DFT results

formula, symmetry, system, measured, method, remark, result
Bi2Ti4O11 (bismuth tetratitanate), "P-1, No. 2", -, "Bi2Ti4O11 (monoclinic, C2/c): optical gap = 3.24 eV (powder, UV-Vis diffuse reflectance)", HSE06, -, calculated largest energy gap near the Fermi level 3.569 eV; calculated highest occupied to lowest unoccupied eigenvalue gap 3.569 eV
BaTiS4, "C2/c, No. 15", "Nb dopant on a Ti site, sublattice concentration 1/8", -, optPBE-vdW, doubtful: it includes the strain energy of another functional's geometry, energy of substitution 1.43 eV
Ti2WAl, "Fm-3m, No. 225", "neutral antisite Al on the W sublattice, 32-atom host supercell, chemical potentials taken from the elemental phases", -, rev-vdW-DF2, doubtful: it includes the strain energy of another functional's geometry, formation energy E_f -1.14 eV
ScTe4, "P4/mcc, No. 124", "(1 0 1)-oriented surface, 9.7 Å thick", -, WC, -, ionization potential (IP) 5.05 eV
Li3SmBi2, "P-3m1, No. 164", -, -, PBEsol+SOC, -, net magnetization 0.91 μB per atom
DyNi2Ge2, "I4/mmm, No. 139", "(1 0 0)-oriented surface, 8.1 Å thick", -, PBEsol, doubtful, density of states within about 0.2 eV of the Fermi energy 1.890 states/eV per atom
Y2Sc3In3N8, "Cmm2, No. 35", "neutral vacancy on the N sublattice (next to 1 In, 3 Sc and 2 Y), 32-atom host supercell, chemical potentials taken from the elemental phases", -, PET-OMat-S (machine-learned potential), -, formation energy E_f 2.76 eV
RhPd5, "Cmmm, No. 65", "(0 1 0)-oriented surface, 5.8 Å thick", -, PBEsol, -, density of states within about 0.2 eV of the Fermi energy 2.191 states/eV per atom
BaPtZn, "P63/mmc, No. 194", "neutral vacancy on the Pt sublattice, cell size N_atoms = 24", -, r²SCAN+SOC, -, density of states within about 0.4 eV of the Fermi energy 0.456 states/eV per atom
LaCu3Ga4, "P4/mmm, No. 123", "neutral antisite Cu on the Ga sublattice, 32-atom host supercell, chemical potentials taken from the elemental phases", -, SevenNet-l3i5 (machine-learned potential), -, formation energy E_f 0.79 eV
La2FeAlO6, "I4/m, No. 87", "(1 0 0)-oriented surface, 8.1 Å thick", -, HISS, not the ground state, calculated E_gap 4.26 eV
Ca2ZnGa4Al3, "P-4m2, No. 115", "neutral Ga interstitial, 30-atom host supercell, chemical potentials taken from the elemental phases", -, HSE06, doubtful: it includes the strain energy of another functional's geometry, formation energy E_f 2.47 eV
SrH4N2, "Fddd, No. 70", "Lu dopant on a Sr site, sublattice concentration 1/4", -, rVV10, -, calculated largest energy gap near the Fermi level 2.120 eV; calculated highest occupied to lowest unoccupied eigenvalue gap 0.000 eV
stannite Cu2HgGeS4, I-42m, "Pd substituting for Cu, 1 in 8", -, PET-OMat-S (machine-learned potential), -, energy of substitution 0.81 eV
Fe6Pt3PdNi2, P4/mmm, -, -, LDA, -, density of states within about 0.4 eV of the Fermi energy 0.859 states/eV per atom; spin polarization near E_F -37.00 %; maximum site-projected spin moment 2.710 μ_B
Ce2N2Se, "P-3m1, No. 164", "(10-11)-oriented surface, 15.1 Å thick", -, r2SCAN, -, calculated direct band gap 1.090 eV
BaZnS2O8, "P-3, No. 147", "neutral vacancy on the O sublattice (4-fold site), 36-atom host supercell, chemical potentials taken from the elemental phases", -, r²SCAN+D3(BJ)-ATM, -, formation energy E_f 3.22 eV
MnRuFeGa, "R3m, No. 160", "neutral vacancy on the Ga sublattice, cell size N_atoms = 32", -, PBEsol, -, density of states within about 0.4 eV of the Fermi energy 0.902 states/eV per atom; spin polarization near E_F -15.76 %; total spin magnetic moment of the cell 2.121 μ_B; maximum site-projected spin moment 2.529 μ_B
Hf2IrPd, Cmcm, -, -, r2SCAN, -, volume 18.3 Å³/atom
MgAs2O6, "P-31m, No. 162", "(11-20)-oriented surface, 9.6 Å thick", -, PBEsol, -, electron affinity χ 5.66 eV
TiSi2C3, P3m1, "(11-20) surface, 7.8 Å film", -, r²SCAN+rVV10, -, surface energy γ 2.60 J m-2
Ti3SiO8, "P2/m, No. 10", "neutral vacancy on the Ti sublattice (site 1 of 2), cell size N_atoms = 48", -, HSE06, -, calculated largest energy gap near the Fermi level 1.595 eV; calculated highest occupied to lowest unoccupied eigenvalue gap 0.091 eV; total spin magnetic moment of the cell 4 μ_B; maximum site-projected spin moment 0.773 μ_B
Mn2Zn5, "C2/c, No. 15", "(1 1 0)-oriented surface, 8.6 Å thick", -, PBEsol, not the ground state, density of states within about 0.2 eV of the Fermi energy 0.617 states/eV per atom; maximum site-projected spin moment 3.190 μ_B
AgAl7, "R-3m, No. 166", "neutral interstitial H atom, Ag-rich environment, 32 atoms per supercell", -, HSE06, doubtful: it includes the strain energy of another functional's geometry, formation energy E_f 0.84 eV
PdGa4Al, "I4/mcm, No. 140", "neutral antisite Ga on the Pd sublattice, cell size N_atoms = 24", -, PBEsol, doubtful, density of states within about 0.4 eV of the Fermi energy 0.292 states/eV per atom
SrIrIn2Ga2, "Pmma, No. 51", "(0 0 1)-oriented surface, 14.5 Å thick", -, PBEsol, -, density of states within about 0.2 eV of the Fermi energy 0.473 states/eV per atom
Sr2TlInI6, "R3, No. 146", "neutral vacancy on the Sr sublattice (site 1 of 2), cell size N_atoms = 30", -, LDA, doubtful, calculated largest energy gap near the Fermi level 1.604 eV
Bi2Si3S9, "P63/m, No. 176", -, -, r2SCAN, -, calculated E_gap 2.22 eV
LiCl (lithium chloride), "F-43m, No. 216", "Pb dopant on a Li site, sublattice concentration 1/27", -, AM05, -, total spin magnetic moment of the cell 0.998 μ_B; maximum site-projected spin moment 0.461 μ_B
HfNiGe2, "P4/nmm, No. 129", "(1 0 0)-oriented surface, 5.7 Å thick", -, MACE-MPA-0 (machine-learned potential), -, surface energy γ 1.64 J m-2
orthorhombic strontium hafnate, "Pnma, No. 62", "K dopant on a Sr site, sublattice concentration 1/8", "SrHfO3 (Pnma): band gap = 6.1 eV (film, spectroscopic ellipsometry)", HSE06, "doubtful: the run may have ended in a false, metastable or unconverged electronic or spin state", calculated largest energy gap near the Fermi level 5.532 eV; calculated highest occupied to lowest unoccupied eigenvalue gap 0.000 eV
ScZrZn2, "Fm-3m, No. 225", "neutral antisite Zr on the Sc sublattice, 32-atom host supercell, chemical potentials taken from the elemental phases", -, r2SCAN, -, formation energy E_f 0.04 eV